First-principles data

* HfMoO5 (Amm2): DFT (PBEsol) (remark: doubtful: it includes the strain energy of another functional's geometry) formation energy -2.57 eV/atom
* GaIn2BN4 (Cm, No. 8), P = 6 GPa: HSE06@PBE calculated smallest direct gap 1.415 eV
* Li2NiW2O8 (P-1, No. 2), under biaxial strain of +1% in the (010) plane: mBJ largest spin moment on one atom 1.819 μB [experiment: unstrained Li2NiW2O8 (triclinic, P-1): ordered moment = 1.8 μB (for Ni, 1.5 K, neutron powder diffraction)]
* PbSrZr2O6 (Fm-3m): PBEsol0 calculated smallest direct gap 5.317 eV
* ordered AlP0.875As0.125 (R3m, No. 160), under biaxial strain of +1.5% in the (0001) plane, other dimensions fixed: DFT (PBE) hole mass (harmonic mean over directions) 0.408 m_e, energy relative to the unstrained cell 5.655 meV/atom, mean in-plane stress, positive in tension 2.826 GPa
* β-Si3N4, under biaxial strain of -1.6% in the (10-10) plane: non-SCC DFTB (tight binding) volume 10.3 Å³/atom [experiment: unstrained Si3N4 (P63/m): volume = 10.40 Å³/atom (295 K, diffraction)]
* Pb2NiWO6 (Fm-3m): PBE+U magnetic moment 0.00 μB/atom
* Ge2SbAlTe5 (P3m1): rev-vdW-DF2 volume 28.4 Å³/atom
* ordered Sn0.375Ge0.375Si0.25 (Pmm2, No. 25): DFT (PBEsol) longest distance from Si to its first shell of neighbours 2.593 Å
* hexagonal TaB2, under biaxial strain of +1.5% in the (0001) plane: DFT (PBEsol) (remark: without LO-TO splitting) highest zone-center phonon 765 cm-1
* Mn3Co2Pt5 (P2/m, No. 10), [001]–[010] shear strain: +3.38%: DFT (PBE) mean distance to the nearest neighbour 2.647 Å, shortest distance from Pt to its first shell of neighbours 2.640 Å, longest distance from Pt to its first shell of neighbours 2.907 Å
* Ti3V3GeSi2 (P-62m, No. 189): DFT (PBEsol) magnetic moment 0.17 μB/atom
* anticotunnite Na2S: DFT (PBE) energy relative to the P63/mmc structure -64.57 meV/atom
* MgSnS2 (P4mm, No. 99): rev-vdW-DF2 hole mass (harmonic mean over directions) 0.732 m_e
* PdNi3 (Cmmm): MEAM (force field) lowest optical phonon at the zone centre (negative if imaginary) 125.3 cm⁻¹
* ordered CoGe0.25Si0.75 (R3, No. 146), under biaxial strain of -2.25% in the (0001) plane: DFT (PBE) volume 11.0 Å³/atom
* CoPt (Pm-3m): DFT (PBE) volume 13.6 Å³/atom [experiment: CoPt (P4/mmm): volume = 13.34 Å³/atom (diffraction)]
* In3BP4 (P-43m, No. 215): GW (G0W0@PBE) calculated band gap 0.83 eV
* ordered AlSeCl0.5Br0.5 (Pmm2, No. 25), under biaxial strain of -2.4% in the (001) plane: PBE+D3(BJ) longest distance from Al to its first shell of neighbours 2.537 Å, strain normal to the (001) plane 2.003 %
* Na8InHg3Pb4 (P-6m2, No. 187): DFT-LDA density of states within about 0.4 eV of the Fermi level 0.244 states/eV per atom
* SnPb9Si6 (P3m1, No. 156): DFT-LDA density of states within about 0.4 eV of the Fermi level 0.373 states/eV per atom
* CuCo2AlO4 (C2/m), at 3 GPa: DFT (PBEsol) density of states within about 0.2 eV of the Fermi level 0.356 states/eV per atom
* ordered SnSSe0.5Te0.5 (P3m1, No. 156), [11-20]–[1-100] shear strain: +1.12%: PBE+D3(BJ) mean distance to the nearest neighbour 2.689 Å, shortest distance from Te to its first shell of neighbours 2.919 Å, longest distance from Te to its first shell of neighbours 2.923 Å
* YNbO4 (Cmmm, No. 65): DFT-LDA (remark: doubtful: it includes the strain energy of another functional's geometry) formation energy -3.41 eV/atom
* ScAuSi (P-6m2, No. 187): DFT (PBE) formation energy -0.76 eV/atom
* Sr2HfSnO6 (I4/m, No. 87), under biaxial strain of -3% in the (001) plane: HSE06 hybrid DFT calculated band gap 6.40 eV
* In6SbAs5 (P3m1, No. 156), uniaxial [0001] strain of -3%: r2SCANh (remark: doubtful: the run may have ended in a false, metastable or unconverged electronic or spin state) calculated smallest direct gap 0.169 eV
* BN (F-43m, No. 216), P = 4.5 GPa: DFT (PBE) mean electronic relative permittivity 4.594 [experiment: BN (F-43m) at ambient pressure: electronic permittivity = 4.5]
* ZrMo3N4 (Cmmm, No. 65), same cell size and shape as ZrTi3N4: HSE03 calculated band gap 0.00 eV
* InScSe3, ultrathin sheet: DFT (PBEsol) mean distance to the nearest neighbour 2.656 Å, height between the outermost atoms 6.301 Å, lattice constant a 3.887 Å, lattice constant b 6.728 Å, mean distance from the Se site to its first shell of neighbours 2.749 Å
* ordered In0.25Ga0.25Al0.5As0.5Sb0.5 (Pm, No. 6), under biaxial strain of -1.2% in the (001) plane: r2SCAN meta-GGA energy relative to the unstrained cell 3.107 meV/atom, mean in-plane stress, positive in tension -1.514 GPa
* AsBN2 (R3m, No. 160): rev-vdW-DF2 lowest optical phonon at the zone centre (negative if imaginary) 13.25 cm⁻¹